Calculated properties

Q: What does GGA-PBEsol give for Tc4GeSi (P4/mmm)?
A: The incompressibility is 284 GPa.

Task: estimate the Eliashberg theory (on r2SCAN's linear response, with PBEsol's spin-orbit correction) result for AgSb3 (#166).
Answer: electronic heat capacity coefficient calculated with r2SCAN, after any correction for spin-orbit interaction 9.32 mJ/(mol K²), Tc (anisotropic Eliashberg, r2SCAN, any SOC correction included) 5.6 K, electron-phonon interaction constant λ 1.03, r2SCAN superconducting transition temperature from isotropic Eliashberg theory including any spin-orbit correction 5.5 K, superconducting gap variation across the Fermi surface (r2SCAN, SOC-corrected where applicable) 25 % and defect-free London length λL calculated with r2SCAN, including the spin-orbit correction if any 38 nm

Task: estimate the r²SCAN result for Au3NV2 (#164).
Answer: highest magnetic moment on any atom 0.72 Bohr magnetons, volume magnetization μ0M 0.00 T, absolute spin polarisation at the Fermi level 0.00 % and min(E_non-FM) − EFM -11 meV per magnetic atom

Q: What does r²SCAN give for Pt2Al3Ge (Pnma)?
A: The net spin moment is 0.00 μB/atom.

Task: estimate the r²SCAN result for L12 Fe3Ga (#221).
Answer: volume 12.1 Å³/atom
When it is measured, the volume is 12.45 Å³/atom (diffraction).

Q: What does r2SCAN+rVV10 give for AsGa2LiTe2 (#119)?
A: The incompressibility is 42 GPa.

Task: estimate the HSE result for Be4MoO7 (P63mc) (temperature: 300).
Answer: lattice thermal cond. κ_latt ∥ c (T = 300 K, HSE06, Boltzmann eq.) 29.17 W/(m K)

Task: estimate the r2SCAN, quasi-harmonic to first order result for N8Th6Y3 (#162).
Answer: mean linear thermal expansion coefficient at 300 K from r2SCAN 8.1 10⁻⁶/K, mean αL (r²SCAN, 300–1000 K) 8.8 10⁻⁶/K, r2SCAN-calculated mean Grüneisen constant at 300 K 1.62 and αV BT (300 K, r²SCAN) 3.46 MPa/K

Task: estimate the G0W0 from r2SCAN result for 6H-silicon carbide.
Answer: minimum direct G0W0 band gap (r2SCAN starting point) 4.46 eV
Experimentally, SiC (3C, F-43m) has a smallest direct gap of 6.0 eV (298 K).

Task: estimate the r2SCAN+rVV10 result for the C3PTa4 (10-10) surface (#194).
Answer: E_surf 2.66 J m⁻²

Task: estimate the r²SCAN result for N4Si2W (#194).
Answer: volume 10.5 Å³/atom

Q: What does r2SCAN+rVV10 give for pyrite-type magnesium ditelluride (#205)?
A: The formation energy from the elements is -0.72 eV/atom.